First-principles data

Formula & Space group & System & experiment & Theory & Result \\
\hline
hexagonal LiCuAl & P6_3/mmc, No. 194 & wavelength: 250, thickness: 10 & - & PBEsol, for the best-conducting or the mean polarisation & lowest plasmon resonance energy (max-conductivity or avg. polarization) 13.72 eV \\
LiBF4 & I41/amd & compare: structure & - & LDA & computed Eg (LDA) 9.28 eV \\
tetragonal Ta2AuBe2 & P4/mbm, No. 127 & - & - & r2SCAN & magnetic moment 0.00 μB/atom \\
LiBaP & P63/mmc & - & - & a calculation of effective masses (r²SCAN on HSE06's structure, without spin-orbit coupling) & avg. mh* 0.61 m_0; electron effective mass for density of states calculations 1.29 m_0; electron effective mass in the lightest direction 0.40 m_0; electron effective mass in the heaviest direction 0.63 m_0; CB to CB+1 separation ΔE at the CBM k-point 0.32 eV; m*_DOS,h 0.87 m_0 \\
rhombohedral RhBO3 & R-3c, No. 167 & start: r²SCAN & - & G0W0@r²SCAN & lowest direct QP gap from one-shot GW starting from r2SCAN 2.82 eV; minimum direct gap minus fundamental gap from G0W0 on top of r2SCAN 0.04 eV \\
cubic Ca3Ni4In4 & I-43m, No. 217 & - & - & r2SCAN & computed band-gap energy 0.00 eV \\
rhombohedral Sr2Mg14Cd3 & R-3m, No. 166 & - & - & r2SCAN & solar absorptivity of a planar surface 23 %; −Re(ε)/Im(ε) at a wavelength of 350 nm 2.33; 350 nm reflectivity 78 %; daylight transmittance at a film thickness of 10 nm 22 %; polarization contrast in reflectance at 350 nm 2 points; intermediate-to-maximum principal plasma frequency ratio 1 \\
rock salt cesium hydride & Fm-3m, No. 225 & - & volume = 32.40 Å³/atom (diffraction) & r²SCAN+rVV10 & volume per atom 31.0 A^3/atom \\
hexagonal ErMgTl & P-62m, No. 189 & - & - & PBEsol & PBEsol orientation-averaged coefficient of linear thermal expansion α at 300 K in the full quasiharmonic approximation 16.2 ppm/K; degree of cancellation of the positive part of the thermal expansion by negative-γ phonon modes at 300 K with the PBEsol functional 0.0 %; isentropic temperature-pressure coefficient (PBEsol, 300 K) 8.1 K/GPa \\
tetragonal NaCuSn4Te5 & I-4, No. 82 & - & - & r2SCAN & magnetic moment 0.00 μB/atom \\
hexagonal ordered K0.5Na1.5Ra & P6_3/mmc, No. 194 & - & - & r2SCAN & volume per atom 55.8 A^3/atom \\
tetragonal molybdenum oxytetrafluoride & I4, No. 79 & - & - & a switching path (energies and Berry phases in r²SCAN+D4) & theoretical polarization switching field 24.3 MV/cm \\
pekovite (SrSi2B2O8) & - & - & volume = 11.08 Å³/atom (diffraction) & r²SCAN+rVV10 & volume per atom 10.9 A^3/atom \\
monoclinic BaCuSi2As3 & P2_1/m, No. 11 & - & - & r²SCAN+rVV10 & volume per atom 22.7 A^3/atom \\
tetragonal BaCdSbP & P4/nmm, No. 129 & - & - & r²SCAN+rVV10 & formation enthalpy -0.78 eV per atom \\
Li8TeO6 & R-3 & - & - & HSE06 & computed minimum vertical gap between the valence and conduction bands 3.72 eV \\